Computed values

With LC-ωPBE, we obtain for AgAl2AsSe2 [I-4m2, #119] a calculated band gap of 6.75 eV. With PBEsol+DMFT, we obtain for VSn2S3Se3 [R3, #146] ((0001) in-plane biaxial strain of +1.2%) a calculated band gap of 0.00 eV. Calculations on ZnPd3 [I4/mmm, #139] with r2SCAN yield a calculated band gap of 0.00 eV. With r2SCAN, we obtain for CaPdRhP2 [I-4m2, #119] a calculated band gap of 0.00 eV. With MVS, we obtain for TiPt3S8 [P-3m1, #164] a calculated band gap of 0.34 eV. With HSEsol, we obtain for Li2PtO3 (lithium platinate) [C2/m, #12] (15 GPa) a calculated band gap of 3.90 eV. In the lab, Li2PtO3 (C2/m) at ambient pressure shows a band gap of 2.3 eV (UV-visible reflectance). With HISS, we obtain for VRe2 [I4/mmm, #139] a calculated band gap of 0.00 eV. With GW (G₀W₀@HSE06), we obtain for K2PtS2 [Cmc21, #36] a calculated band gap of 3.17 eV.